DFT results

rhombohedral caesium hexafluorobromate (R-3m), ε = +3% along [0001], all other strain components zero | PBEsol (remark: doubtful) | harmonic average of the effective mass of holes over crystal directions: 6.415 m_e
rhombohedral Zn3Hg4Se2Te5 (R3m) | PET-OMAD-S (machine-learned potential) | ΔEf: -0.26 eV/atom
LaO2 (I41/amd) | r2SCAN (remark: doubtful: a missing or small moment may come from starting with too little spin, or none) | ΔEf: -2.65 eV/atom
orthorhombic ordered Ti1.5Hf1.5V (Immm), under 4 GPa | PBEsol | electronic DOS in a window of about ±0.2 eV centered on the Fermi energy: 1.733 states/eV per atom
cubic BaKSb (F-43m) | SOGGA (remark: doubtful) | harmonic average of the effective mass of holes over crystal directions: 1.032 m_e
rhombohedral Ga4NiCo2Y (R-3m) | r2SCAN | bulk modulus B0: 123 GPa
La2Cu2PbSn (P-6m2), -1.6% biaxial strain in the (0001) plane | r2SCAN | electronic DOS in a window of about ±0.2 eV centered on the Fermi energy: 0.388 states/eV per atom | strain energy Es: 6.588 meV/atom | direction-averaged in-plane stress σip (positive for tension): -2.506 GPa
trigonal Zn6N (P-31m) | r2SCAN | electronic DOS in a window of about ±0.2 eV centered on the Fermi energy: 0.289 states/eV per atom
tetragonal ordered InP0.25As0.25Sb0.5 (I-42m) | PET-OMat-S (machine-learned potential) | longitudinal wave velocity of the polycrystalline aggregate: 3.746 km/s | shear sound speed (polycrystalline): 2.064 km/s | Debye temperature from elastic constants: 215.5 K
orthorhombic manganese tetraboride (Immm), (100) plane strained biaxially by +1.2% | PBEsol | volume per atom: 7.3 A^3/atom; vs lab value: unstrained MnB4 (C2/m): volume = 7.33 Å³/atom (diffraction)
MoWN2 (P-6m2), at 20 GPa | SCAN | computed band gap: 0.00 eV
Os4Au5 (I4/mmm) | TM | volume per atom: 15.7 A^3/atom
Ru2FeAl (Fm-3m), +1.6% biaxial strain in the (110) plane | PBEsol+DMFT (remark: not the ground state) | maximum dynamically screened moment of a d shell in the paramagnetic state: 2.539 μ_B | largest instantaneous d-shell magnetic moment: 2.790 μ_B
tetragonal MgYAsO (P4/nmm) | PBEsol (remark: without LO-TO splitting) | highest-frequency Γ mode without LO–TO splitting: 463 cm^-1
stannite SnCdCu2Te4, uniaxial strain ∥ [100]: +3% | r2SCAN0 | computed minimum direct band gap: 1.345 eV
monoclinic Sn6AgNi2 (C2/m) | TASK | electronic DOS in a window of about ±0.2 eV centered on the Fermi energy: 0.396 states/eV per atom
tetragonal platinum monoboride (I4_1/amd) | HSE06 | computed band gap: 0.00 eV
rhombohedral VHf3O8 (R-3m) | AM05 | electronic DOS in a window of about ±0.4 eV centered on the Fermi energy: 0.197 states/eV per atom | spin polarisation near the Fermi level: 99.96 % | maximum site-projected spin moment: 1.052 μ_B
rhombohedral ordered Sr0.5Ca0.5SO4 (R-3), uniaxial strain ∥ [0001]: +0.8% | LAK | harmonic average of the effective mass of holes over crystal directions: 2.788 m_e
tetragonal Ag2Y3La (P4/mmm), uniaxial strain ∥ [110]: +2.4% | HSE06 | electronic DOS in a window of about ±0.2 eV centered on the Fermi energy: 0.918 states/eV per atom | strain energy Es: 2.858 meV/atom | tension-positive uniaxial stress: 1.454 GPa
rhombohedral Fe3Cr5Mn3Si5 (R3m), (0001) plane strained biaxially by +3% | PET-OMat-S (machine-learned potential) | strain energy Es: 21.17 meV/atom | direction-averaged in-plane stress σip (positive for tension): 9.519 GPa
rhombohedral Cd3Sn2S2Se3 (R3m), same cell size and shape as Sn2Ge3S2Se3 | AM05 | electronic DOS in a window of about ±0.2 eV centered on the Fermi energy: 0.087 states/eV per atom
Pb2Hg2S3Te (Amm2) | AM05 | computed band gap: 0.61 eV
tetragonal FeCu2BaS4 (I-42m) | AM05 | electronic DOS in a window of about ±0.2 eV centered on the Fermi energy: 0.493 states/eV per atom | spin polarisation near the Fermi level: 67.06 % | maximum site-projected spin moment: 3.231 μ_B